At the r2SCAN+rVV10 level, BaAgP3O9 (P212121, orthorhombic) shows an atomic volume of 14 Å³ per atom. Experimentally, BaAgP3O9 (P212121) has a volume of 14.38 Å³/atom (diffraction).

At the r2SCAN meta-GGA level, LaPd2Al2 (I4/mmm, tetragonal) shows an atomic volume of 20 Å³ per atom.

At the r2SCAN+rVV10 level, BaHg (Pm-3m, cubic) shows an atomic volume of 35 Å³ per atom.

At the r2SCAN meta-GGA level, K3Nb2V3O14 (P31m) shows an atomic volume of 15 Å³ per atom.

At the r2SCAN meta-GGA level, AgC4N3 (Fdd2) shows an atomic volume of 16 Å³ per atom.

At the r2SCAN meta-GGA level, langbeinite-type Rb2Mg2W3O12 shows an atomic volume of 17 Å³ per atom. In the lab, Rb2Mg2W3O12 (P213) shows a volume of 16.42 Å³/atom (296 K, diffraction).

According to HSE06 hybrid DFT, Ca4Cu3In2P5 (P-6m2, hexagonal) has an atomic volume of 21 Å³ per atom.

According to r2SCAN+D4, Bi2Ga2Se5 (P-3m1) has an atomic volume of 27 Å³ per atom.